DFT results

Measurements on NiO (rocksalt (cubic), Fm-3m) find a band gap of 4.0 eV. PBEsol predicts that nickel oxide (NiO) (space group No. 131) has a theoretical energy band gap of 0.00 eV. r2SCAN predicts that an Ir2NiO6(100) slab (space group No. 136) (film 6.6 angstroms in thickness) has a theoretical energy band gap of 0.00 eV. HSE06 gives a HfAuAl(11-20) slab (space group No. 187) (film 4.4 angstroms in thickness) a theoretical energy band gap of 0.00 eV. In the lab, bulk RuSe2 (Pa-3) shows an optical gap of 1.0 eV (300 K, direct). HSE06+D3 predicts that a freestanding sheet of ruthenium diselenide (RuSe2) (space group No. 12) (3 monolayers) has a theoretical energy band gap of 1.04 eV. r2SCAN gives the (101) surface of Ag4Cu (space group P4/nmm) (11.3 Å film) a theoretical energy band gap of 0.00 eV. HSEsol+SOC predicts that the (110) surface of Zr2AuAg (space group P4/mmm) (6.5 Å film) has a theoretical energy band gap of 0.00 eV. HSEsol predicts that a ZrTi3Ge2(100) slab (space group No. 107) (film 5.6 angstroms in thickness) has a theoretical energy band gap of 0.00 eV. r2SCAN+rVV10 gives Ti2Co3Si (space group No. 194) a theoretical energy band gap of 0.00 eV.